Calculated properties

CaCuGa6 (No. 123) by DFT-r2SCAN → formation enthalpy -0.31 eV per atom
B1 BeO by MACE-MPA-0 (machine-learned potential) → average volume per atom 6.1 Å³/atom [measured: BeO (P63mc): volume = 6.90 Å³/atom (diffraction)]
SnSbSe (Pmn21) by DFT-PBEsol → formation enthalpy -0.07 eV per atom
Cr2Ni (No. 227) by AM05 → average volume per atom 11.2 Å³/atom
Ca2Mg3Pd2 (No. 12), (001) biaxial strain, ε = -1% by DFT-PBEsol (remark: without LO-TO splitting) → ω_max(Γ) 272 cm⁻¹
Mg4InGaP2N8 (No. 6) by MACE-MPA-0 (machine-learned potential) → compression modulus 141 GPa
L10 CoPt (P4/mmm), -1.2% uniaxial strain along [110] by LAK → calculated Eg 0.00 eV [measured: unstrained CoPt (phase not stated): band gap = 0 eV (metallic, no gap)]
Zr2PtS6 (P-3m1) by rVV10 → hole effective mass (harmonic mean over directions) 0.838 mₑ, G_Hill 27.73 GPa, aggregate Young's modulus Y (VRH) 68.60 GPa, elastic constant C11 146.9 GPa, elastic constant C12 34.56 GPa